Simulation summary

We ran PBEsol on ordered In₀.₅Al₀.₅Ni [No. 123] and found that its N(E) within ~0.2 eV of EF is 0.450 states/eV per atom, its average electron speed at the Fermi level is 6.374 10⁵ m/s, its G_VRH is 60.40 GPa, its Young's modulus (Voigt–Reuss–Hill average) is 159.9 GPa, its elastic tensor component C11 is 200.0 GPa and its elastic tensor component C12 is 132.0 GPa.
When AlAuB4 [P6/mmm] (on the lattice of MgAuB4) is calculated with r²SCAN, the average nearest-neighbour interatomic distance is 2.036 Å and the average Al-site bond length (12 nearest neighbors) is 2.346 Å.
When PbCdSn₂Se₄ [No. 10] is calculated with HSE06, the formation energy from the elements is -0.48 eV/atom.
When CoGeO₂ [No. 8] is calculated with r2SCAN+rVV10 (remark: not the ground state), the mass density is 6.275 g cm⁻³, the average nearest-neighbour interatomic distance is 1.892 Å, the lattice parameter along the a axis is 14.48 Å, the b is 2.816 Å, the unit cell dimension c is 4.247 Å and the β angle of the conventional unit cell is 90.02 deg.
When RbNbO₃ [No. 160] is calculated with PBEsol (remark: doubtful: the cell is unstable against strain in DFT), the G_VRH is 32.35 GPa, the Young's modulus (Voigt–Reuss–Hill average) is 88.08 GPa, the elastic tensor component C11 is 210.9 GPa, the elastic tensor component C12 is 72.36 GPa, the elastic tensor component C13 is 43.58 GPa and the elastic tensor component C33 is 213.5 GPa.
We ran PBEsol on Ba₂WTiO₆ [No. 225] and found that its bulk modulus is 186 GPa.
We ran r2SCAN+D3(BJ) on SbSeBr [No. 186] and found that its G_VRH is 13.05 GPa, its Young's modulus (Voigt–Reuss–Hill average) is 33.17 GPa, its elastic tensor component C11 is 59.57 GPa, its elastic tensor component C12 is 23.37 GPa and its elastic tensor component C13 is 11.26 GPa.
When SrCu₂O₃ [No. 59] (-3% [001] uniaxial strain) is calculated with PET-OMat-S (machine-learned potential), the energy relative to the unstrained structure is 3.794 meV atom⁻¹ and the uniaxial stress (tension positive) is -2.982 GPa.
When Ti4Ag3AuHg8 [I4/mmm] is calculated with MACE-MPA-0 (machine-learned potential), the elastic tensor component C44 is 43.91 GPa, the Poisson's ratio νH in the Hill approximation is 0.350, the polycrystalline longitudinal elastic wave velocity vl is 3.132 km/s, the S-wave velocity of the polycrystalline material is 1.504 km/s and the θD^el is 186.2 K.
We ran HSE06 on InSbSe₂ [No. 12] and found that its volume per atom is 30.4 Å³ per atom.
We ran GW (G0W0 from PBEsol) on a freestanding sheet of ScGeBiTe₄ (under an in-plane biaxial strain of +3%) and found that its calculated band gap is 1.18 eV.
We ran TM on D023 Pd₃In ((110)-plane biaxial strain: -1.5%) and found that its N(E) within ~0.2 eV of EF is 0.442 states/eV per atom.
When In₂F₃ [No. 12] is calculated with MS2 (remark: doubtful: it includes the strain energy of another functional's geometry), the formation energy from the elements is -1.90 eV/atom.
We ran vdW-DF-cx on V2S5 [Pmmn] (remark: doubtful: it includes the strain energy of another functional's geometry) and found that its formation energy from the elements is -0.74 eV/atom.
When AgCuHgSnTe₄ [No. 82] (+3% [100] uniaxial strain) is calculated with BEEF-vdW, the energy relative to the unstrained structure is 2.220 meV atom⁻¹ and the uniaxial stress (tension positive) is 0.710 GPa.
When calcite-type CdCO₃ is calculated with r²SCAN, the reciprocal of the direction-averaged inverse hole effective mass is 1.657 m0.
When V₅W₃ [No. 123] is calculated with RPA@r2SCAN, the formation energy from the elements is -0.02 eV/atom.
We ran PBEsol on WAlO₄ [No. 71] (P = 15 GPa) (remark: doubtful: the cells may differ in a second way, such as a distortion that only some of them made, so their differences needn't come from the stated change) and found that its volume per atom is 9.6 Å³ per atom. Measurements on WAlO4 (C2/m) at ambient pressure find a volume of 9.78 Å³/atom (diffraction).
When MnFeSi₂ [No. 4] is calculated with OFR2, the N(E) within ~0.2 eV of EF is 0.810 states/eV per atom, the degree of spin polarisation around EF is -21.12 % and the largest atomic spin magnetic moment is 1.771 μB.
When Co₃PtCu₂ [No. 38] is calculated with MACE-MPA-0 (machine-learned potential) (remark: without LO-TO splitting), the ω_max(Γ) is 230 cm⁻¹.
We ran HSE06 on Ti3MoGe2 [P-3m1] and found that its N(E) within ~0.2 eV of EF is 0.432 states/eV per atom.
When C₂₀H₁₈ [No. 5] ((001)-plane biaxial strain: +1.2%) is calculated with r2SCAN+D3(BJ), the me* is 3.23 m0.
When SiSSe [No. 14] (-1% [001] uniaxial strain) is calculated with LDA, the energy relative to the unstrained structure is 0.536 meV atom⁻¹ and the uniaxial stress (tension positive) is -0.545 GPa.
When LiGaO₂ [No. 194] is calculated with PBEsol (remark: without LO-TO splitting), the ω_max(Γ) is 937 cm⁻¹.